Computed values

According to HSEsol, a freestanding sheet of MnTiCl6 (+2.4% in-plane biaxial strain) has a theoretical band gap Eg of 2.42 eV. Experiment gives HfTiO4 (Pbcn) a density of 7.21 g/cm³. According to LDA, HfTiO4 (space group P-4m2) has a unit cell dimension a of 3.441 angstrom, a unit-cell edge length c of 5.063 angstrom, a mass density of 8.041 g/cm3 and an average nearest-neighbour interatomic distance of 1.967 angstrom. According to MACE-MPA-0 (machine-learned potential), niobium phosphide (space group I4_1md) (+2% (001) biaxial strain) has an E_strained − E_unstrained of 14.47 meV per atom and an average in-plane stress (tensile positive) of 7.160 GPa. According to PBEsol, YCu2PS2 (space group I4/mmm) has a unit cell dimension a of 3.837 angstrom, a unit-cell edge length c of 16.19 angstrom, a mass density of 4.335 g/cm3 and an average nearest-neighbour interatomic distance of 2.443 angstrom. According to PET-MAD-S 1.6 (machine-learned potential), mercuric sulfide (space group P6_3mc) (+0.75% (0001) biaxial strain) has a lowest optical-branch frequency at the BZ center (negative for an imaginary mode) of 18.32 1/cm. According to PBEsol, SrZnOTe (space group Cmcm) has a me* of 0.29 m_e. At the MS2 level, CdSn5O6 (space group P4mm) shows a near-Fermi-level density of states (DOS, window half-width ≈ 0.4 eV) of 0.163 states/eV per atom. According to PBE, CoNiGeSi (space group P2_1/m) (uniaxial strain ε = +2.25% along [001]) has a unit cell dimension a of 5.242 angstrom, a lattice parameter b of 3.250 angstrom, a unit-cell edge length c of 6.056 angstrom, a mass density of 7.029 g/cm3, an average nearest-neighbour interatomic distance of 2.312 angstrom and a min. Si–1NN distance of 2.265 angstrom. According to MS2, a sheet of MoSSe (remark: doubtful) has a conduction band minimum below the vacuum level of 3.82 eV. At the PBE level, Mg4SSeTe2 (space group I4/mmm) shows an E_f of -1.02 eV atom⁻¹. At the PET-MAD-S 1.6 (machine-learned potential) level, Zr5CN4 (space group R-3m) shows a bulk modulus B of 214 GPa. According to PBE, chalcopyrite magnesium germanium phosphide (at the lattice parameters of MgSiP2) has an average nearest-neighbour interatomic distance of 2.358 angstrom and a mean Ge-site bond distance (CN = 4) of 2.311 angstrom. According to GFN1-xTB (tight binding), AlB7P8 (space group P-6m2) (at 4 GPa) has a V/N of 15.1 Å3/atom. At the PBE level, HfSnCl8 (space group P2) shows a theoretical Eg (direct) of 2.231 eV. In the lab, PtSi (Pnma) shows a formation enthalpy of -120 kJ/mol (298.15 K). At the PBE level, platinum silicide (space group F-43m) shows an E_f of -0.40 eV atom⁻¹. Measurements on Ni (Fm-3m) find a saturation moment per atom of 0.62 μB (experimental value quoted from the CRC Handbook). At the LDA level, Ni (space group Fm-3m) shows a net spin moment of 0.63 Bohr magnetons per atom. According to PBEsol, MgAgZn2 (space group Fm-3m) has a V/N of 15.8 Å3/atom. At the PBEsol level, Ge7Si9 (space group Pm) (-1.2% (010) biaxial strain) shows a unit cell dimension a of 7.743 angstrom, a lattice parameter b of 3.947 angstrom, a unit-cell edge length c of 11.61 angstrom, a mass density of 3.778 g/cm3, an average nearest-neighbour interatomic distance of 2.360 angstrom and a min. Ge–1NN distance of 2.373 angstrom. At the PBEsol level, Al3NP2 (space group P3m1) shows an E_f of -0.59 eV atom⁻¹. In the lab, unstrained SrMgF4 (P21) shows a volume of 13.31 Å³/atom (298 K, diffraction). According to PBE, SrMgF4 (space group Cmc21) (-1% biaxial strain in the (001) plane) has a V/N of 13.8 Å3/atom. At the LAK level, TiNbGe2Si2 (space group F222) (+2% uniaxial strain along [010]) shows a near-Fermi-level density of states (DOS, window half-width ≈ 0.2 eV) of 0.263 states/eV per atom. According to PBEsol+D3, Cd4STe3 (space group Pmm2) has a directionally averaged hole effective mass (harmonic mean) of 0.166 m_e, a G_VRH of 12.24 GPa, an isotropic Young's modulus in the Voigt–Reuss–Hill (VRH) scheme of 33.94 GPa, a Hill-averaged Poisson ratio of 0.386 and an aggregate compressional wave velocity VP of 3.366 km s⁻¹. According to r2SCAN, CoNi (space group R-3m) (remark: doubtful: it includes the strain energy of another functional's geometry) has a total energy with respect to the P2/m structure of 8.80 meV per atom. At the PBE level, Ge2HfZrO6 (space group P4/mmm) (remark: doubtful) shows a me* of 0.28 m_e. At the r2SCAN level, Ba2SrZr3O9 (space group Cmmm) (at 5 GPa) shows a V/N of 14.3 Å3/atom. At the CHGNet 0.3.0 (machine-learned potential) level, Zr3WO8 (space group P1) shows a V/N of 12.3 Å3/atom. According to PBEsol, SrAl2ZrO6 (space group Imm2) (remark: doubtful) has a directionally averaged hole effective mass (harmonic mean) of 1.239 m_e. Measurements on SiC (cubic, F-43m) find a smallest direct gap of 6.0 eV (300 K). According to r²SCAN+D3(BJ), 2H-silicon carbide (space group P6_3mc) (starting prototype: wurtzite) has a theoretical Eg (direct) of 4.508 eV. At the PBEsol level, IrPt2NiSi4 (space group Pm) (-3% biaxial strain in the (001) plane) shows a distance from nickel to the furthest atom in its first coordination sphere of 2.899 angstrom and a strain perpendicular to the (001) plane of 2.902 %. At the r2SCAN level, Ta2W3N5 (space group Cm) (+3% biaxial strain in the (010) plane) shows a V/N of 10.9 Å3/atom. According to PET-OMat-S (machine-learned potential), θ-TaN (space group P-6m2) (remark: without LO-TO splitting) has a highest optical phonon frequency at Γ of 529 1/cm. Experiment gives HgTe (zinc blende, F-43m) a highest zone-centre phonon of 116 cm⁻¹ (film, 1.5 K, resonant Raman scattering). According to PBEsol, coloradoite (mercuric telluride) (at 4 GPa) (remark: without LO-TO splitting) has a highest optical phonon frequency at Γ of 132 1/cm.